Cu2InGaSe2S2 [Fmm2], -2.25% uniaxial strain along [010], other dimensions held; HSE06; computed minimum direct band gap: 1.199 eV [lab value: Cu2InGaSe2S2 (alloy, I-42d): band gap 1.56 eV (nanostructure, 295 K, optical absorption)]
kesterite Cu2ZnSnS4, +3.6% biaxial strain in the (001) plane, other dimensions held; HISS; computed minimum direct band gap: 1.937 eV; strain energy per atom: 23.48 meV per atom; direction-averaged in-plane stress σip (positive for tension): 4.803 GPa
GaBNAs [P-6m2, #187], at 0.5 GPa; PBE0; computed minimum direct band gap: 1.295 eV
ordered SnS0.75Te0.25 [C2/m, #12], on the lattice of Pb4S3Te; HSE06; computed minimum direct band gap: 0.307 eV
KMg4As3 [P4/mmm, #123]; MGGAC; computed minimum direct band gap: 2.022 eV
Ba2BiTaO6 [C2/m, #12], +2% uniaxial strain along [001], other dimensions held; optB86b-vdW; computed minimum direct band gap: 2.490 eV [lab value: Ba2BiTaO6 (R-3): band gap 3.2 eV (film, 40 nm, optical absorption)]
w-BN [P63mc, #186]; DD-RSH-CAM; computed minimum direct band gap: 11.17 eV [lab value: BN (hexagonal (h-BN), P63/mmc): smallest direct gap 6.4 eV (film, 300 K, photocurrent spectroscopy)]
Ba2LaNbO6 [I4/m, #87], +0.8% uniaxial strain along [100]; HSE06; computed minimum direct band gap: 4.693 eV; strain energy per atom: 0.406 meV per atom; uniaxial stress (+ tensile, − compressive): 1.014 GPa
SnHg2TeSSe [P21], at 1 GPa; SCAN+rVV10 (remark: doubtful: the gap is so narrow that the bands may be crossed or inverted); computed minimum direct band gap: 0.773 eV
LiTiPdAl [F-43m, #216], on the lattice of LiZrPdAl; HSE06; computed minimum direct band gap: 1.384 eV
TiHfSSe3 [P3m1], at 1 GPa; HSE12 (remark: doubtful); computed minimum direct band gap: 0.990 eV
BaBi2O4 [Cmcm]; HSE06; computed minimum direct band gap: 2.262 eV
SiGe [P-6m2], at 3 GPa; PBEsol; computed minimum direct band gap: 0.558 eV
Cu2AlBSe4 [I-4, #82]; evGW0@r2SCAN; computed minimum direct band gap: 2.374 eV
ordered Ga0.8Al0.2Sb0.2As0.8 [R3m, #160]; HSE06; computed minimum direct band gap: 0.581 eV; hole conductivity effective mass (directional harmonic mean): 0.168 m₀
post-perovskite MgGeO3 [Cmcm, #63], +0.5% biaxial strain in the (100) plane; HSE12; computed minimum direct band gap: 5.225 eV [lab value: unstrained MgGeO3 (Pbca): optical gap 5.68 eV (polycrystal, 295 K, diffuse reflectance)]
Ca2Sb2O7 [C2/m]; HSE06; computed minimum direct band gap: 4.505 eV
KAlSeTe [I212121, #24], +1.2% uniaxial strain along [010]; PBEsol; computed minimum direct band gap: 2.324 eV
CuAlSnSe4 [I-4, #82], -1% biaxial strain in the (001) plane; DD-RSH-CAM; computed minimum direct band gap: 2.091 eV
ScCuS2 [P3m1, #156]; r2SCAN; computed minimum direct band gap: 1.741 eV [lab value: smallest direct gap 2.3 eV (optical absorption)]
InAl2P2As [P3m1, #156], on the lattice of GaAl2P2As; ωB97X; computed minimum direct band gap: 7.547 eV
BaV2O6 [Pbam]; HSE06; computed minimum direct band gap: 3.629 eV
MoBr6 [R-3, #148]; HSE06; computed minimum direct band gap: 0.788 eV
BeCd2S2Se [Imm2, #44]; PBEsol; computed minimum direct band gap: 1.222 eV
Sr4N2ClI [R-3m], on the lattice of Ca4N2ClI; r2SCAN; computed minimum direct band gap: 1.812 eV
cubic AlSb, +2% biaxial strain in the (111) plane; TASK; computed minimum direct band gap: 2.468 eV [lab value: unstrained AlSb (F-43m): smallest direct gap 2.22 eV]
Al2CS [I-42d, #122]; r2SCAN; computed minimum direct band gap: 2.067 eV
rutile SnO2 [P42/mnm, #136], -3% biaxial strain in the (110) plane; HSE06; computed minimum direct band gap: 3.447 eV [lab value: unstrained SnO2 (P42/mnm): band gap 3.3 eV (powder, diffuse-reflectance absorption edge)]
SrNiF6 [R-3m], at 8 GPa; HSE06; computed minimum direct band gap: 4.059 eV
CuAl2AsS2 [I-4m2, #119], on the lattice of CuAl2AsSe2; evGW0@r2SCAN; computed minimum direct band gap: 1.458 eV
CuCNSe [R3m]; HSEsol; computed minimum direct band gap: 3.261 eV
monoclinic WO3 [P21/c]; HSE06 (remark: doubtful); computed minimum direct band gap: 2.879 eV [lab value: smallest direct gap 3.5 eV (direct optical gap, photoelectrochemical)]